With PBEsol, we obtain for PdNiAu₆ intermetallic [I4/mmm, no. 139] (-1% (001) biaxial strain) a density of states within about 0.2 eV of the Fermi level of 0.511 states/eV per atom, an energy relative to the unstrained cell of 1.040 meV/atom and a mean in-plane stress, positive in tension of -0.788 GPa. Calculations on Sn4Zn2S3Se3 [C2/m] (at 6 GPa) with r2SCAN yield a density of states within about 0.4 eV of the Fermi level of 0.136 states/eV per atom. With r2SCAN, we obtain for CdTiTeO₆ [P3̄1c, no. 163] a calculated smallest direct gap of 3.128 eV. With MACE-MPA-0 (machine-learned potential), we obtain for InGa3BP5 [R3m] a shear modulus (Hill average) of 36.03 GPa, a Young's modulus (Hill average) of 93.37 GPa, an elastic constant C11 of 120.9 GPa, an elastic constant C12 of 52.05 GPa, an elastic constant C13 of 45.06 GPa and an elastic constant C33 of 163.8 GPa. Calculations on CdCrRh₂ intermetallic [P4/mmm, no. 123] with PET-OMat-S (machine-learned potential) yield a bulk modulus of 111 GPa. Calculations on KSnAs (potassium tin arsenide) [P6₃mc, no. 186] (+2% (101̄0) biaxial strain) with SCAN yield a hole mass (harmonic mean over directions) of 0.358 m_e, an energy relative to the unstrained cell of 4.411 meV/atom and a mean in-plane stress, positive in tension of 1.097 GPa. With PBEsol, we obtain for ordered Mo₀.₃₇₅W₀.₆₂₅ [Im3̄m, no. 229] an energy of formation of 0.0 eV/atom. Calculations on VRh₂ intermetallic [I4/mmm, no. 139] with MACE-MPA-0 (machine-learned potential) yield an elastic constant C44 of 109.0 GPa, a Poisson's ratio (Hill average) of 0.307, a longitudinal speed of sound in a polycrystal of 5.767 km/s, a transverse speed of sound in a polycrystal of 3.045 km/s and an elastic Debye temperature of 421.9 K. Calculations on KAlTe2 [I4/mcm] with SevenNet-l3i5+D3(BJ) (machine-learned potential) yield a volume of 31 Å³/atom. With r2SCAN, we obtain for V₂MoTe₆ (vanadium molybdenum telluride) [P1̄, no. 2] (remark: doubtful: it includes the strain energy of another functional's geometry) an energy of formation of -0.3 eV/atom. Calculations on Ca₂HfTiO₆ (calcium hafnium titanium oxide) [I4/m, no. 87] with PBEsol yield a calculated band gap of 2.9 eV. With PET-OMat-S (machine-learned potential), we obtain for Mg₂Zn₆S₅Se₃ [P3m1, no. 156] an energy of formation of -0.9 eV/atom. With HSEsol, we obtain for NaVBr₆ (sodium vanadium bromide) [F4̄3m, no. 216] a calculated smallest direct gap of 1.141 eV and a median energy of the optical transitions of 2.225 eV. With MEAM (force field), we obtain for Fe₁₄CoNi intermetallic [I4/mmm, no. 139] (+1% (001) biaxial strain) an energy relative to the unstrained cell of 1.518 meV/atom and a mean in-plane stress, positive in tension of 2.088 GPa. Calculations on UPb intermetallic [I4₁/amd, no. 141] with PBEsol yield a volume of 25 Å³/atom. Experimentally, it has a volume of 27.57 Å³/atom (diffraction). Calculations on KAg₂BiCl₆ (potassium silver bismuth chloride) [R3̄, no. 148] with WC yield a volume of 30 Å³/atom. With r2SCAN, we obtain for Ti₂CoNi₂Si₄ (titanium cobalt nickel silicide) [P3̄m1, no. 164] a lattice constant a of 3.869 Å, a lattice constant c of 9.572 Å, a density of 5.144 g/cm³ and a mean distance to the nearest neighbour of 2.344 Å. Calculations on Ba₃Cu₂O₅ (barium copper oxide) [Immm, no. 71] with BEEF-vdW yield a calculated band gap of 0.0 eV. Calculations on NbZrAl₄ intermetallic [F4̄3m, no. 216] with PET-OMAD-S (machine-learned potential) yield a lowest optical phonon at the zone centre (negative if imaginary) of 131.4 cm⁻¹. With PBEsol, we obtain for WPtNi₂Ge₂ (tungsten platinum nickel germanide) [P4mm, no. 99] a volume of 13 Å³/atom. With PBEsol+DMFT, we obtain for NaRuO₃ (sodium ruthenium oxide) [R3̄m, no. 166] a largest lasting moment of a d shell in the paramagnet of 0.292 μB, a largest instantaneous moment of a d shell of 1.614 μB and a mass enhancement of the quasiparticles of 1.273. Calculations on CO₂ [R3̄m, no. 166] with HSE06+D3 (remark: doubtful: two programs disagree under rVV10) yield a lattice constant a of 5.410 Å and a lattice constant c of 5.482 Å. Calculations on C₆H₈N₂O₂ [P2₁/c, no. 14] with HSE06+D3(BJ) yield a volume of 9 Å³/atom. When it is measured, the volume is 9.31 Å³/atom (293 K, diffraction). Calculations on Mg₆Pd₈SbAs [P2/m, no. 10] with r2SCAN yield a density of states within about 0.4 eV of the Fermi level of 0.316 states/eV per atom.